crystal	symmetry	system	method	atomic volume [Å^3/atom]	observed
NbWSe2S2	P-6m2	(4,4) superlattice	PBE+D3(BJ)	19.2	-
W2ReMoSe8	P-6m2	(2,2) superlattice	PBE+D3(BJ)	19.6	-
CsLuSeS	P2/m	(1,1) superlattice	LAK	30.6	-
TaNbCN	P3m1	-	MACE-MPA-0 (machine-learned potential)	11.3	-
AgCuIn2S4	I-4	-	PET-OMat-S (machine-learned potential)	23.4	-
TiMoSe4	P-6m2	-	PBE+D3(BJ)	20.3	-
BaAsP	P6/mmm	2 + 2 superlattice	DFT (PBE)	27.1	-
calcite-type GaBO3	R-3c	-	DFT (PBEsol)	8.6	volume = 8.53 Å³/atom (100 K, diffraction)
Ta2CuAgS4	P3m1	(1,1) superlattice	MACE-MPA-0 (machine-learned potential)	17.7	-
La2PbSn5	Pmmm	-	DFT (PBEsol)	26.9	-
InGaSb2	P3m1	(3,3) superlattice	DFT (PBEsol)	31.4	-
Li2AgSb	F-43m	-	DFT (PBEsol)	17.5	volume = 17.83 Å³/atom (diffraction)
NiPt2	Fm-3m	-	DFT (PBEsol)	15.2	-
TiZrN2	P-6m2	-	DFT (PBE)	11.0	-
CuAuAgIn	P4/mmm	(1,1) superlattice	PET-MAD-S 1.6 (machine-learned potential)	16.9	-
CoNiAs2	P-3m1	-	DFT (PBE)	14.1	-